DFT results

compound, space group, case, method, remark, calculated energy gap [eV], measured
N, R-3c, under 0.5 GPa, evGW0@r²SCAN, "doubtful: the pseudopotential, basis or grid may have caused an error", 13.9, "N2 (Pa-3): optical gap 8.5 eV (film, 6 K, VUV absorption)"
HgZnTe2, P3m1, -, B1WC, -, 0.7, -
V3Te4, R-3, -, HISS, doubtful, 0.6, -
Kr, Fm-3m, under 2 GPa, HSE06+D3, -, 8.9, Kr (solid) at ambient pressure: band gap 11.6 eV (ionization to conduction band bottom)
TiPdAu, I4mm, under uniaxial strain of -3% in the [110] direction, HSE06, -, 0.0, -
Ni2GeSi, P4/nmm, -, HSE06, -, 0.0, -
NbCo3Al2, P4/mmm, -, MS2, -, 0.0, -
KMgBiF6, P312, under 3 GPa, SCAN0, -, 6.6, -